DFT results

| formula | space group | case | theory | remark | result | measured |
|---|---|---|---|---|---|---|
| TlGaTe2 | R-3m | - | r2SCAN | doubtful | Fermi-surface average of vF 6.855 10⁵ m/s | - |
| hexagonal ordered W₀.₅Mo₀.₅S₂ | P6̄m2 | +2% [11̄00] uniaxial strain | PBE+D3(BJ) | - | average volume per atom 18 Å³/atom | - |
| orthorhombic perovskite SrZrO₃ | Pnma | -1.5% [010] uniaxial strain | rigid-ion Morse (force field) | - | average volume per atom 14 Å³/atom | unstrained SrZrO3 (Pnma): volume = 13.79 Å³/atom (diffraction) |
| monoclinic Ag₂Cu₃InSn₂ | Pm | -2% equibiaxial strain in (100) | PET-OMAD-S (machine-learned potential) | - | average volume per atom 17 Å³/atom | - |
| cubic HfS₂ | Fd3̄m | +2% equibiaxial strain in (111) | PBE0@PBE | - | calculated band gap 2.2 eV | unstrained HfS2 (phase not stated): band gap = 2.0 eV (bulk) |
| hexagonal Hf₄AlN₃ | P6₃/mmc | - | PBE | - | ρ 11.85 g/cm³; mean nearest-neighbour (NN) spacing 2.334 angstrom; lattice parameter a 3.196 angstrom; c lattice constant 24.81 angstrom; d_avg (Hf site to first-shell neighbours) 2.259 angstrom | - |
| monoclinic HfO₂ | C2/m | - | PBE0 | - | calculated band gap 7.3 eV | HfO2 (phase not stated): band gap = 6.0 eV (gate dielectric) |
| willemite-II Si₃N₄ | - | -1% equibiaxial strain in (111) | PBE | - | calculated band gap 4.1 eV | unstrained Si3N4 (amorphous): band gap = 5.0 eV (stoichiometric) |
| rhombohedral YCo₃ | R3̄m | -2.4% equibiaxial strain in (0001) | PET-OMat-S (machine-learned potential) | - | E_strained − E_unstrained 10.91 meV atom⁻¹; mean in-plane normal stress in the tension-positive convention -5.527 GPa | - |
| orthorhombic KAlHf₂O₆ | Amm2 | - | PBEsol | doubtful | hole effective mass (harmonic mean over directions) 2.164 m_0 | - |
| SiO2 | P6222 | +1.5% biaxial strain in the (10-10) plane, other dimensions held | PBEsol | doubtful | hole effective mass (harmonic mean over directions) 2.749 m_0 | - |
| WRu2 | P-3m1 | - | PET-OMat-S (machine-learned potential) | - | heat of formation 0.2 eV/atom | - |